Computed values

1. Ba1 Pb3 S1 Se5 Sr2 (P1): PBEsol heat of formation -1.29 eV/atom
2. Ag1 Au1 (P-6m2): r²SCAN (remark: without LO-TO splitting) top zone-centre optical mode 156 1/cm
3. Sr2SSe (P4/mmm): B3PW91 computed bandgap energy 3.66 eV
4. ordered Ca$_{0.8}$Ba$_{0.2}$Te (I4/mmm): PBEsol elastic modulus C$_{13}$ 12.53 GPa, elastic modulus C$_{33}$ 89.85 GPa, elastic modulus C$_{44}$ 15.71 GPa, Poisson's ratio (Voigt–Reuss–Hill average) 0.252, polycrystalline longitudinal sound velocity 3.834 km s⁻¹, speed of sound (shear waves, polycrystal) 2.209 km s⁻¹
5. SiO2 (I-42d): r²SCAN average volume per atom 14.9 Å³/atom [experimental value: SiO2 (P3221): volume = 12.54 Å³/atom (diffraction)]
6. Ac1 Ga1 O4 Sr1 (I4mm): r2SCAN+D3(BJ) computed minimum vertical band gap 4.096 eV
7. PdAg (Pm-3m): r²SCAN average Fermi velocity 5.316 10⁵ m/s
8. ordered Mg$_{0.5}$Zn$_{0.5}$O (Cmmm), -0.75% biaxial strain in the (001) plane: MS1 average volume per atom 12.4 Å³/atom
9. Fe1 Ir6 Ru1 (Cmmm): AM05 (remark: not the ground state) DOS near E$_F$ (about ±0.4 eV) 1.030 states/eV per atom, spin polarization near E$_F$ 0.28 %, highest spin magnetic moment among all atomic sites 2.309 μ_B
10. Li2GaAlSe2S2 (C2): MACE-MPA-0 (machine-learned potential) Hill shear modulus 20.30 GPa, isotropic Young's modulus in the Voigt–Reuss–Hill (VRH) scheme 52.36 GPa, Poisson's ratio (Voigt–Reuss–Hill average) 0.290, polycrystalline longitudinal sound velocity 4.643 km s⁻¹, speed of sound (shear waves, polycrystal) 2.527 km s⁻¹, Debye temperature (elastic) 300.8 K
11. ordered Cd$_{0.25}$Hg$_{0.75}$Se$_{0.5}$Te$_{0.5}$ (Cmm2): Stillinger-Weber (force field) minimum optical phonon frequency ω$_{min}$ at the Γ point (imaginary modes negative) 56.76 1/cm
12. SnHf2SiO8 (C2/m): HSE06 heat of formation -2.80 eV/atom